Simulation summary

formula & space group & case & experimental value & method & remark & result \\
\hline
Pd8AuIn2 & C2/m & - & - & HISS & - & DOS within ~0.4 eV of EF 0.282 states/eV per atom \\
monoclinic Zr₂SnTiTe₈ & C2/m, no. 12 & - & - & r2SCAN+D3(BJ) & - & average volume per atom 31.5 Å³ per atom \\
beta-indium monoselenide & P6₃/mmc, no. 194 & atomically thin sheet, 1 layer & - & LDA & - & electron effective mass m* 0.16 m_e \\
Ba2Au4Ga3Sb & P-4m2 & Ge substituting for Sb, 1 in 4 & - & PET-MAD-S 1.6 (machine-learned potential) & - & ΔE_sub 0.31 eV \\
tetragonal CaZrV₂O₈ & I4̄m2, no. 119 & - & - & r²SCAN & - & average volume per atom 12.6 Å³ per atom \\
trigonal Ba₂SrS₃(101̄0) surface & P3̄m1, no. 164 & 3.8 Å film & - & HSEsol & - & electron affinity (EA) 1.82 eV \\
orthorhombic HfCoAs(100) surface & Pnma, no. 62 & 9.6 Å film & - & r²SCAN & - & average distance from each atom to its closest neighbor 2.419 Å; film thickness measured between the outermost atomic centers 9.359 Å; minimum interatomic distance 2.244 Å \\
hexagonal Mn₂Ge & P6₃/mmc, no. 194 & Pt substituting for Mn (Pt_{Mn}) (11-fold site), 1 in 24 & - & r²SCAN & - & DOS within ~0.4 eV of EF 0.538 states/eV per atom; spin polarisation near the Fermi level -27.88 %; net spin magnetisation per cell 76.36 μ_B; largest atomic spin magnetic moment 3.659 μ_B \\
tetragonal Hf₃ZrC₄ & P4/mmm, no. 123 & Nb substituting for Hf (Nb_{Hf}) (site 1 of 2), 1 in 12 & - & PET-MAD-S 1.6 (machine-learned potential) & - & ΔE_sub 0.64 eV \\
orthorhombic MgZn₂CrN₄ & Pmn2₁, no. 31 & - & - & r²SCAN & - & length of lattice vector a 6.429 Å; lattice parameter b 5.511 Å; c 5.200 Å \\
CoPtGe2 & P21/m & Fe substituting for Co, 1 in 8 & - & r²SCAN & - & length of lattice vector a 5.370 Å; lattice parameter b 3.544 Å; c 6.137 Å; average bond length at the dopant site (8 nearest neighbors) 2.488 Å; relative change in volume per atom 0.044 % \\
tin sesquisulfide (Sn₂S₃) & - & P substituting for S (P_{S}) (2-fold site) in a sheet, 1 in 18 & - & MACE-MPA-0 (machine-learned potential) & - & ΔE_sub 1.41 eV \\
orthorhombic copper metasilicate (CuSiO₃) & Pmma, no. 51 & Ti substituting for Si (Ti_{Si}), 25% Ti & undoped CuSiO3 (dehydrated dioptase, R-3): band gap = 3.52 eV (powder, 300 K, UV-VIS reflectance) & HSE06+D3 & not the ground state & calculated maximum gap around the Fermi energy 3.724 eV; calculated E_LUMO − E_HOMO 3.724 eV; net spin magnetisation per cell 4 μ_B; largest atomic spin magnetic moment 0.749 μ_B \\
hexagonal Sc₂Fe₃Cu(101̄0) surface & P6₃/mmc, no. 194 & 4.2 Å film & - & GGA-PBEsol & - & surface energy 2.03 J/m^2 \\
triclinic YAsS₄ & P1̄, no. 2 & - & - & HLE17 & - & calculated direct band gap 1.962 eV \\
1T-SiTe2 & P-3m1 & Pb substituting for Si, 1 in 9 & - & vdW-DF-C09 & doubtful: it includes the strain energy of another functional's geometry & ΔE_sub 0.48 eV \\
ScMnRuSi2 & I-4m2 & - & - & PBEsol+DMFT & - & max. long-lived d moment (PM state) 2.592 μ_B; largest instantaneous d-shell magnetic moment 2.967 μ_B \\
orthorhombic Pt₄Zn₃Au & Fmm2, no. 42 & - & - & r2SCAN+SOC & - & enthalpy of formation -0.32 eV/atom \\
monoclinic Pd₂Au₆Al & C2/m, no. 12 & - & - & GGA-PBEsol & - & DOS within ~0.2 eV of EF 0.311 states/eV per atom \\
rhombohedral HfGe₃Si₂N₈ & R3m, no. 160 & neutral Hf on the Ge site (Hf_{Ge}), 28-atom cell & - & LDA & - & calculated maximum gap around the Fermi energy 1.718 eV; calculated E_LUMO − E_HOMO 1.718 eV \\
hexagonal uranium sesquinitride & - & - & - & rVV10 & - & DOS within ~0.2 eV of EF 0.914 states/eV per atom; spin polarisation near the Fermi level 96.57 %; largest atomic spin magnetic moment 1.182 μ_B \\
rhombohedral MgScPd₄Sn₂(112̄0) surface & R3̄m, no. 166 & 9.1 Å film & - & GGA-PBEsol & - & surface energy 1.15 J/m^2 \\
triclinic HfSSe & P1̄, no. 2 & P substituting for S (P_{S}), 1 in 12 & - & PET-MAD-S 1.6+D3(BJ) (machine-learned potential) & - & ΔE_sub 2.45 eV \\
trigonal HfTaSi₂C₄ & P3m1, no. 156 & - & - & r²SCAN & - & DOS within ~0.4 eV of EF 0.245 states/eV per atom \\